Simulation summary

Cd2Hg2SSe3 (P3m1) was studied in vdW-DF3-opt1, where its volume per atom equals 28.1 Å3/atom.
LuHAt2 (P6_3/mmc) (external pressure of 1 GPa) was studied in HSE06+D3, where its volume per atom equals 26.5 Å3/atom.
Within DFT-r2SCAN, In2Ge2ScGaSe6 (C2) is found to have a volume per atom of 24.3 Å3/atom.
Within DFT-PBEsol, Ba2SnPbO6 (C2/m) (uniaxially strained by -1% along [100]) is found to have a volume per atom of 14.8 Å3/atom.
Within DFT-r2SCAN, InGe (P4/mmm) is found to have a volume per atom of 22.3 Å3/atom.
Within PET-MAD-S 1.6 (machine-learned potential), Al4SnAs2Se (I-42m) is found to have a volume per atom of 24.7 Å3/atom.
Al3InSe4 (Pm-3m) was studied in TM, where its volume per atom equals 20.9 Å3/atom.
Ta3Pd2 (I4/mmm) ((001)-plane biaxial strain: -2%) was studied in DFT-PBEsol, where its volume per atom equals 16.1 Å3/atom.
SnSi3 (P-6m2) was studied in DFT-PBEsol, where its volume per atom equals 23.2 Å3/atom.
Within MACE-MPA-0 (machine-learned potential), Ag2ZnSiS4 (Pc) is found to have a volume per atom of 21.5 Å3/atom.
Within LAK, La2RuAgC (P4/mmm) is found to have a volume per atom of 23.5 Å3/atom.
Within rSCAN, Ir2AlGa (Fm-3m) is found to have a volume per atom of 13.7 Å3/atom.
Sr2CuAgF8 (Fmmm) was studied in HSEsol, where its volume per atom equals 14.4 Å3/atom.
B2 VFe was studied in BLYP (remark: doubtful), where its volume per atom equals 12.6 Å3/atom. Experimentally, it has a volume of 12.32 Å³/atom (diffraction).
Within DFT-PBEsol, mercury telluride (F-43m) is found to have a volume per atom of 34.5 Å3/atom. Measurements on it find a volume of 33.70 Å³/atom (diffraction).
RbLiZnO2 (P3m1) was studied in MACE-MPA-0 (machine-learned potential), where its volume per atom equals 14.1 Å3/atom.
Within PET-MAD-S 1.6 (machine-learned potential), Sn2GeSe2S (Cm) (remark: doubtful: it relaxed to a cell whose proportions differ from the given one's by over 8%) is found to have a volume per atom of 26.1 Å3/atom.
Within PET-OMat-S (machine-learned potential), Ta4NiIr7 (C2/m) ((001)-plane biaxial strain: -2%) is found to have a volume per atom of 14.9 Å3/atom.
Within DFT-HSE06, Ru3Si (P4/mmm) is found to have a volume per atom of 12.8 Å3/atom.
Within N12, CaY2P (R-3m) is found to have a volume per atom of 30.3 Å3/atom.
Within WC, ilmenite-type ZnSnO3 (R-3) (+2.4% uniaxial strain along [0001]) is found to have a volume per atom of 11.7 Å3/atom.
Within MS1, CoZnSb (F-43m) is found to have a volume per atom of 16.4 Å3/atom.
Within DFT-HSE06, ScPtCuIn (F-43m) is found to have a volume per atom of 17.1 Å3/atom.
Within PET-MAD-S 1.6+D3(BJ) (machine-learned potential), Na2YScTe4 (P2/m) is found to have a volume per atom of 29.4 Å3/atom.